First-principles data

r2SCAN meta-GGA run on manganese distannide (I4/mmm, tetragonal) (remark: not the ground state) finished: V/N = 22.8 Å^3/atom [lab value: MnSn2 (I4/mcm): volume 20.13 Å³/atom (diffraction)]
PET-OMAD-S (machine-learned potential) run on HfZr2Pt4Sb4 (I-42m, tetragonal) finished: lowest zone-centre optic mode frequency (negative when imaginary) = 75.72 cm⁻¹
rVV10 run on C14H4Te12 (P21, monoclinic) finished: directional harmonic mean hole mass ⟨1/m_h*⟩⁻¹ = 0.806 mₑ
GGA-PBEsol run on Sr3Ru2O7 (I4/mmm), -1% biaxial strain in the (110) plane finished: V/N = 12.7 Å^3/atom [lab value: unstrained Sr3Ru2O7 (I4/mmm): volume 12.96 Å³/atom (diffraction)]
GGA-PBEsol run on Co2PdGeSi2 (P4/mmm, tetragonal) finished: R at 589 nm = 53.08 %, refractive index n (λ = 589 nm) = 2.395, k at 589 nm = 2.982, refractive index n (λ = 193 nm) = 1.983, k at 193 nm = 2.925
M08-SO run on Cs2SiH6 (Fm-3m), -2% uniaxial strain along [001] finished: calculated band gap = 5.08 eV
MACE-MPA-0 (machine-learned potential) run on FeCo3Ni (P21/m, monoclinic) (remark: without LO-TO splitting) finished: top zone-centre optical mode = 232 cm⁻¹
GGA-PBEsol run on CrIr3 (Pm-3m), -0.75% uniaxial strain along [111] finished: net magnetic moment μ = 0.28 μ_B/atom
GGA-PBEsol run on calcium orthostannate (Pbam, orthorhombic), +3% biaxial strain parallel to (010) finished: V/N = 13.4 Å^3/atom [lab value: unstrained Ca2SnO4 (Pbam): volume 13.02 Å³/atom (diffraction)]
r2SCAN meta-GGA run on Li3Ge (Fm-3m, cubic) finished: density of states within about 0.2 eV of the Fermi energy = 0.322 states/eV per atom, mean Fermi velocity ⟨v_F⟩ = 7.765 10⁵ m/s
HSE06 hybrid DFT run on ordered SnSe0.25S0.75 (Pm, monoclinic), -1.2% biaxial strain parallel to (010) finished: cell parameter a = 5.986 angstrom, cell parameter along the b axis = 4.075 angstrom, unit-cell parameter c = 8.651 angstrom, mass density = 5.380 g/cm3, average nearest-neighbor distance = 2.643 angstrom, distance from selenium to the closest atom in its first coordination shell = 2.767 angstrom
EAM (force field) run on Ti2W5 (Fmmm, orthorhombic) (remark: without LO-TO splitting) finished: top zone-centre optical mode = 279 cm⁻¹
PET-OMat-S (machine-learned potential) run on Na2CeN2 (P-3m1, trigonal) finished: Voigt–Reuss–Hill shear modulus = 37.21 GPa, isotropic Young's modulus in the Voigt–Reuss–Hill (VRH) scheme = 89.95 GPa, C11 = 177.3 GPa, C12 = 77.55 GPa, C13 = 24.08 GPa, C33 = 32.67 GPa
r2SCAN meta-GGA run on triuranium silicide (I4/mmm, tetragonal) finished: density of states within about 0.2 eV of the Fermi energy = 1.860 states/eV per atom, relative energy vs. the Pm-3m polymorph = -33.96 meV per atom
r²SCAN+rVV10 run on MnHg3Se4 (P-43m, cubic), +1% biaxial strain parallel to (111) finished: V/N = 28.3 Å^3/atom
HSE06 hybrid DFT run on Hg2MgZn3S6 (Pm) finished: calculated lowest direct bandgap = 1.873 eV
HSE06 hybrid DFT run on La2CoPtC (P4/mmm, tetragonal) finished: V/N = 20.1 Å^3/atom
TASK run on lead carbonate (Pmmn, orthorhombic) finished: electron effective mass = 1.64 mₑ
r2SCAN meta-GGA run on Ta2Co2Ag (P4/mbm, tetragonal) finished: V/N = 14.6 Å^3/atom
DFT-LDA run on niobium pentaiodide (P-1, triclinic), P = 6 GPa (remark: doubtful: the gap is so narrow that the bands may be inverted) finished: directional harmonic mean hole mass ⟨1/m_h*⟩⁻¹ = 0.328 mₑ
rev-vdW-DF2 run on Zr2Pt3SSe9 (Cm, monoclinic) finished: V/N = 22.4 Å^3/atom
PBEsol+U run on lanthanum orthoferrite (R-3c, rhombohedral), AFM ↑↑↓↓ finished: highest spin moment of any atom = 3.865 μB [lab value: LaFeO3 (orthorhombic perovskite, Pnma): ordered moment 4.6 μB (for Fe)]
MACE-MPA-0 (machine-learned potential) run on LaZrPt2Ge2 (P-3m1, trigonal) finished: Voigt–Reuss–Hill shear modulus = 42.17 GPa, isotropic Young's modulus in the Voigt–Reuss–Hill (VRH) scheme = 111.6 GPa, C11 = 205.5 GPa, C12 = 85.81 GPa, C13 = 77.60 GPa, C33 = 108.1 GPa
GGA-PBEsol run on Zr2CoPtCu2Ga2 (P-4m2, tetragonal) finished: density of states within about 0.2 eV of the Fermi energy = 0.645 states/eV per atom